{"compound": "InGaAlAs₃(010) slab", "space_group": "Cm", "system": "film thickness 8.3 Å", "method": "DFT (PBEsol)", "IP [eV]": 5.13}
{"compound": "ordered In₀.₅Ga₀.₅As(112̄0) slab", "space_group": "P3m1", "system": "film thickness 6.3 Å", "method": "PBE+D3(BJ)", "IP [eV]": 5.11}
{"compound": "Ge₂SiN₄(010) slab", "space_group": "P2₁/m", "system": "film thickness 7.6 Å", "method": "DFT (PBE)", "IP [eV]": 5.86}
{"compound": "orthorhombic GeS", "system": "ultrathin sheet, 2-layer slab", "method": "HSE06@PBE", "IP [eV]": 5.20, "measured": "GeS (orthorhombic (GeS-type, Pnma)): ionisation energy 5.7 eV (photoemission)"}